Computed values

formula & symmetry & system & theory & remark & result & experiment \\
\hline
Cs4CdZnGe2 & C2/m & +3% biaxial strain in the (001) plane, other dimensions held & r²SCAN & - & calculated smallest direct gap 0.610 eV & - \\
NbRuFeIn & F-43m & - & PBEsol+SOC & - & near-Fermi-level density of states (DOS, window half-width ≈ 0.2 eV) 0.280 states/eV per atom; mean Fermi speed 1.934 10⁵ m/s & - \\
Cs2KVI6 & Fm-3m & - & TM & - & net spin moment 0.20 μ_B/atom & - \\
TiAlCo2 & P4/mmm & - & RPA@PBEsol & doubtful: it includes the strain energy of another functional's geometry & formation energy from the elements -0.45 eV atom⁻¹ & TiAlCo2 (Fm-3m): formation enthalpy = -220 kJ/mol (powder, 298 K, high-temperature direct synthesis calorimetry) \\
FeCo15Ni4 & P4/mmm & - & MEAM (force field) & - & compression modulus 210 GPa & - \\
LaLuO3 & P3m1 & -0.8% biaxial strain in the (11-20) plane & HSE06@PBE & - & calculated smallest direct gap 6.138 eV & unstrained LaLuO3 (perovskite, Pnma): optical gap = 5.6 eV \\
Ru5Au & P4/mmm & - & r²SCAN & - & theoretical density 13.68 g/cc; average nearest-neighbor distance ⟨d_NN⟩ 2.636 Å; unit cell dimension a 2.705 Å; lattice parameter c 11.65 Å; average Ru-site bond length (12 nearest neighbors) 2.700 Å & - \\
Sc3HfCd4 & P4/mmm & on the lattice of Sc3HfZn4 & vdW-DF & - & calculated band gap 0.00 eV & - \\
Ti4CoNi3 & P-1 & P-1 order with 50% unlike pairs & PET-OMat-S (machine-learned potential) & - & formation energy from the elements -0.39 eV atom⁻¹ & - \\
B4N2PSb & Cm & - & r²SCAN & - & near-Fermi-level density of states (DOS, window half-width ≈ 0.2 eV) 0.133 states/eV per atom & - \\
C6H4S4 & P-1 & - & HSE06+D3(BJ) & doubtful: the cell isn't fully relaxed & calculated smallest direct gap 2.671 eV & - \\
Fe2Pt3Ni7 & C2/m & - & PBEsol+SOC & - & near-Fermi-level density of states (DOS, window half-width ≈ 0.4 eV) 1.157 states/eV per atom; max. atomic spin moment m_s 2.942 Bohr magnetons; maximum absolute local orbital moment 0.086 Bohr magnetons & - \\
Au3AgSn3 & Cm & -0.5% biaxial strain in the (100) plane & GGA-PBEsol & - & calculated band gap 0.00 eV & - \\
LiY2RuO6 & C2/m & at 5 GPa & WC & - & max. atomic spin moment m_s 1.851 Bohr magnetons & - \\
PbCaFeN2 & C2/m & - & PET-OMat-S (machine-learned potential) & - & formation energy from the elements -0.25 eV atom⁻¹ & - \\
gamma′-TiCo3 & - & +3% biaxial strain in the (110) plane & r²SCAN & doubtful & atomic volume 12.0 Å³/atom & unstrained TiCo3 (Pm-3m): volume = 11.80 Å³/atom (diffraction) \\